First-principles data

PdIn (Pm-3m), Sc substituting for In, 1 in 16 | HISS | electronic DOS in a window of about ±0.4 eV centered on the Fermi energy: 0.279 states/eV per atom
Li2TiF6 (P-31m), O substituting for F, 5.56% O | r2SCAN | total spin magnetic moment of the cell: 1 μB | max. atomic spin moment m_s: 0.791 μB
K2SrCd2O4 (C2/m), K-site Ba (Ba_{K}), site fraction 1/6 | r2SCAN | unit-cell parameter a: 12.59 Å | unit-cell parameter b: 3.713 Å | cell length c: 9.040 Å | ⟨d_NN⟩ (dopant site, 5-fold coordination): 2.682 Å | lattice volume change on a per-atom basis: 0.377 %
ordered Mg0.25Zn0.75Te, (11-20)-oriented film, roughly 11 Å in thickness, outermost Te sites occupied by S | HSE06 | theoretical E_g: 2.95 eV
Rb2Ti6O13 (rubidium hexatitanate) (C2/m), neutral Ti vacancy (V_{Ti}) (site 1 of 3), relative to the pure elements, supercell of 42 atoms | r2SCAN+D3(BJ) (remark: doubtful: it includes the strain energy of another functional's geometry) | E_form: 13.91 eV
Hf3ZrS2Se6 (P3m1), neutral Se vacancy (site 6 of 6), 36-atom cell, from the pure elements | rVV10 | E_form: 3.04 eV
AgCuSnTe3 (P21/m), neutral Te-on-Ag antisite, 24-atom cell, from the pure elements | PET-OMat-S (machine-learned potential) | E_form: 0.43 eV
CoPdNi5 (11-20) (R3m), thickness t = 3.8 Å | r2SCAN | work function Φ: 4.36 eV
CrB-type YSi (Cmcm), La substituting for Y, 1 in 16 | PBEsol | energy of substitution: 0.58 eV
InAlO3 (Pnma) | HISS+SOC | theoretical min. direct gap: 5.251 eV
In3GaAl2P6 (Pm), neutral P vacancy (V_{P}) (site 5 of 6), relative to the pure elements, supercell of 24 atoms | TM (remark: doubtful: it includes the strain energy of another functional's geometry) | E_form: 3.07 eV
PuOsB4 (Cmmm), neutral B vacancy (site 3 of 3), 24-atom cell | PBEsol (remark: not the ground state) | average nearest-neighbor outward relaxation at the defect site: -0.013 Å | greatest distance moved by any host atom: 0.135 Å
stannite-type copper cadmium tin selenide, Sn-site Cr (Cr_{Sn}), site fraction 1/4 | HISS | theoretical largest energy gap near the Fermi level: 0.520 eV | theoretical energy separation between the highest filled and lowest empty states: 0.520 eV | total spin magnetic moment of the cell: 2 μB | max. atomic spin moment m_s: 3.092 μB; vs observed: undoped Cu2CdSnSe4 (I-42m): band gap = 0.98 eV
SrYZn2Ga2 (C2/m), Ta substituting for Sr, 1 in 4 | BLYP | electronic DOS in a window of about ±0.4 eV centered on the Fermi energy: 0.374 states/eV per atom
TaNb2Ir (P42/mmc), neutral Ir antisite on the Ta site (Ir_{Ta}), relative to the pure elements, supercell of 32 atoms | r2SCAN | E_form: -0.03 eV
Cd6ZnSTe6 (P1), Cd-site Cu (Cu_{Cd}) (site 3 of 6), site fraction 1/12 | PET-OMat-S (machine-learned potential) | energy of substitution: 0.95 eV